DFT results

crystal; space group; case; theory; remark; result; measured
AgHg₂GaTe₄; I4̄2m, tetragonal; (001) plane strained biaxially by -1.5%; PET-OMat-S (machine-learned potential); -; "strain energy Es 1.862 meV per atom; average in-plane stress (σxx + σyy)/2 (tensile > 0) -0.596 GPa"; -
MgHg₄Zn₂S₇; Imm2, orthorhombic; -; SG4; -; electron effective mass 0.07 m0; -
ScHf₂Cr₉; R3̄m, rhombohedral; -; MACE-MPA-0 (machine-learned potential); -; enthalpy of formation 0.04 eV atom⁻¹; -
C2H4N2O2; P21/c; -; r²SCAN+D3(BJ); -; atomic volume 8.7 A^3/atom; volume 9.30 Å³/atom (diffraction)
YAu2Al; Fm-3m; -; PET-OMAD-S (machine-learned potential); -; enthalpy of formation -0.72 eV atom⁻¹; -
Xe; P6₃/mmc, hexagonal; -; HSE06+D3; -; "onset of the high-absorption region (α ≥ 10/μm) 8.008 eV; R at 589 nm 3.352 %; refractive index at 589 nm 1.448; absorption index k at 589 nm 0.000; refractive index at 193 nm 1.617; absorption index k at 193 nm 0.000"; Xe (solid, Fm-3m): refractive index 1.49 (40 K)
Hf₃CoBi; P2₁/m, monoclinic; -; GGA-PBEsol; -; atomic volume 20.2 A^3/atom; -
AsTlF₆; R3̄, rhombohedral; -; GGA-PBEsol; -; enthalpy of formation -1.90 eV atom⁻¹; -
GaAl₂P₃; P3m1, trigonal; uniaxially strained by -0.8% along [0001]; r²SCAN; -; "strain energy Es 0.711 meV per atom; σ_uniaxial (tensile > 0) -1.351 GPa"; -
CaTiS₃; Pm3̄m, cubic; -; SevenNet-l3i5 (machine-learned potential); -; wavenumber of the lowest-lying optical phonon at the Brillouin zone centre (negative if imaginary) -98.31 cm⁻¹; -
CuCd2GaS4; I-42m; -0.5% uniaxial strain along [001]; PBEsol0; -; calculated electronic band gap 2.48 eV; -
K2CuCl3; I4/mmm; -; HSEsol; -; calculated electronic band gap 3.04 eV; -
fluorite CaF₂; -; uniaxially strained by -1% along [111]; GGA-PBEsol; -; calculated electronic band gap 7.27 eV; unstrained CaF2 (fluorite, Fm-3m): band gap 12.2 eV (low temperature)
Ti₂Ta₂Ru₂Co₃Ni₃; Cm, monoclinic; -; GGA-PBEsol; -; electronic DOS in a window of about ±0.4 eV centered on the Fermi energy 1.304 states/eV per atom; -
B₇P₃As₂Sb₂; R3m, rhombohedral; -; HSE06; -; calculated direct band gap 1.885 eV; -
YAlPAs; Cm, monoclinic; in the SbAlPAs lattice; HSE06; -; "onset of the high-absorption region (α ≥ 10/μm) 1.908 eV; R at 589 nm 36.34 %; refractive index at 589 nm 3.878; absorption index k at 589 nm 0.756; refractive index at 193 nm 1.534; absorption index k at 193 nm 2.273"; -
anatase TiO2; I41/amd; +2% biaxial strain in the (001) plane, other dimensions held; PBEsol+U; -; "strain energy Es 12.74 meV per atom; average in-plane stress (σxx + σyy)/2 (tensile > 0) 8.490 GPa"; -
ordered Hf₀.₂₅Ti₀.₇₅O₂; Cm, monoclinic; (001) plane strained biaxially by +1%; GGA-PBEsol; -; "harmonic average of the effective mass of holes over crystal directions 2.819 m0; strain energy Es 1.814 meV per atom; average in-plane stress (σxx + σyy)/2 (tensile > 0) 2.667 GPa"; -
ordered Cd₀.₇₅Mg₀.₂₅S₀.₅Te₀.₅; R3m, rhombohedral; -; HISS+SOC; -; atomic volume 29.2 A^3/atom; -
Sr₂Co₃Sb₄; P4̄m2, tetragonal; -; PBEsol+SOC; doubtful; magnetic moment 0.22 Bohr magnetons per atom; -
FeP; I4/mmm, tetragonal; -; GGA-PBEsol; -; magnetic moment 0.00 Bohr magnetons per atom; -
CrNi₅; Cmmm, orthorhombic; -; PET-OMat-S (machine-learned potential); -; "G_VRH 97.09 GPa; isotropic Young's modulus in the Voigt–Reuss–Hill (VRH) scheme 249.1 GPa; VRH Poisson's ratio 0.283; polycrystalline longitudinal elastic wave velocity vl 6.033 km/s; transverse elastic wave velocity in the polycrystal 3.321 km/s; Debye temperature derived from elastic moduli 497.6 K"; -
ordered Mg₀.₅Cd₀.₂₅Zn₀.₂₅O; P3m1, trigonal; (0001) plane strained biaxially by -1.2%; vdW-DF-cx; doubtful: the differences between the cells may be largely numerical noise or rounding; electron effective mass 0.24 m0; -
UPb; Pm3̄m, cubic; -; GGA-PBEsol; -; atomic volume 26.4 A^3/atom; UPb (I41/amd): volume 27.57 Å³/atom (diffraction)
Rh₂Pd₃Pt₃; C222, orthorhombic; -; PBEsol+SOC; -; atomic volume 14.4 A^3/atom; -
AsSb; Fm3̄m, cubic; -; rev-vdW-DF2; -; enthalpy of formation 0.04 eV atom⁻¹; -
La₂CCl₂; P3̄m1, trigonal; in the Gd₂CCl₂ lattice; HISS; -; "calculated direct band gap 1.085 eV; harmonic average of the effective mass of holes over crystal directions 1.054 m0"; -
FeMn₆Pd; Pmm2, orthorhombic; -; r²SCAN; doubtful; magnetic moment 1.11 Bohr magnetons per atom; -
cubic Na3SbSe4; I-43m; -; r²SCAN; -; atomic volume 26.1 A^3/atom; volume 26.38 Å³/atom (diffraction)
Mo2CoPt2CuAl2; P-4m2; on the lattice of Ti2CoPt2CuAl2; GGA-PBEsol; -; "electronic DOS in a window of about ±0.2 eV centered on the Fermi energy 1.121 states/eV per atom; spin polarization near the Fermi level -12.84 %; largest atomic spin magnetic moment 0.980 μ_B"; -
Fe₂CoCuB₄; Imm2, orthorhombic; -; GGA-PBEsol; -; magnetic moment 0.19 Bohr magnetons per atom; -
MnCoLi₂; P4/mmm, tetragonal; -; r²SCAN; -; magnetic moment 1.38 Bohr magnetons per atom; -